DFT results

evGW@r²SCAN predicts that SiC2N4 in Pn-3m (remark: doubtful: the step to a band edge, which was taken from another method's bands, may not hold here) has a theoretical band gap of 7.0 eV.
DD-r²SCANH predicts that C6H14P4O4Te2 in P-1 has a theoretical band gap of 1.6 eV.
optPBE-vdW gives Sr4Se3 in R-3m a theoretical band gap of 0.0 eV.
HSE06 predicts that chalcopyrite silver indium diselenide (ε_biax = +1% in the (110) plane, all other strains zero) has a theoretical band gap of 1.0 eV. In experiments on unstrained AgInSe2 (I-42d), the band gap is 1.18 eV.
PBEsol predicts that Ta4IrAu3Al4 in Amm2 (under 10 GPa) has a theoretical band gap of 0.0 eV.
LDA gives Mn2CoS2O4 in Cm (-1.6% uniaxial strain along [010]) a theoretical band gap of 0.0 eV.
DD-r²SCANH gives Sn2SeSO10 in C2 (under 6 GPa) a theoretical band gap of 6.3 eV.
AM05 predicts that MnRh2In in P4/mmm (biaxially strained by -2% in the (001) plane) has a theoretical band gap of 0.0 eV.
HSE06 predicts that ZrRhAl5 in P4/mmm (-1.6% biaxial strain in the (100) plane) has a theoretical band gap of 0.0 eV.
PBEsol predicts that GaAlN2 in C2/m has a theoretical band gap of 0.6 eV.
WC predicts that tetragonal potassium niobium oxide has a theoretical band gap of 1.6 eV.
PBEsol gives Ti2W5 in C2/m a theoretical band gap of 0.0 eV.
HSE06 gives FeGe2 in P4/mmm (spins alternating (001) planes) a theoretical band gap of 0.0 eV. Experiment gives FeGe2 (I4/mcm) a band gap of 0 eV (metallic, no gap).
HSE03 predicts that SrCu2O4 in I4_1/a has a theoretical band gap of 2.0 eV.
r2SCAN predicts that CaAu5Ga2 in Immm (lattice parameters set to CaAu5Si2 values) has a theoretical band gap of 0.0 eV.
LDA gives In2Ga2B4AsP7 in P1 (P1 order with 17% unlike pairs) (remark: doubtful: a label or description may not fit the structure that was computed) a theoretical band gap of 0.3 eV.
HSE06 predicts that KNaAl2Ge2 in P4mm (under 8 GPa) has a theoretical band gap of 0.0 eV.
TASK predicts that Cu2HgZrS2Te2 in C2 (-0.75% axial strain in the [001] direction) has a theoretical band gap of 0.5 eV.
HSE06 predicts that PbTl2MoWO8 in R3m has a theoretical band gap of 4.5 eV.
PBEsol predicts that Hf3Nb3Ru4Ir2 in P4/mmm has a theoretical band gap of 0.0 eV.
HSE06 predicts that Li6TaBiO8 in Fmm2 (-3% [010] uniaxial strain, lateral dimensions fixed) has a theoretical band gap of 4.0 eV.
PBEsol predicts that LiMnC2O6 in R-3 has a theoretical band gap of 0.0 eV.
GLLB-SC gives pentafluorophenylsilver (AgC6F5) in Cmcm a theoretical band gap of 4.7 eV.
HSE06 gives HfAuGeSi in P4/nmm a theoretical band gap of 0.0 eV.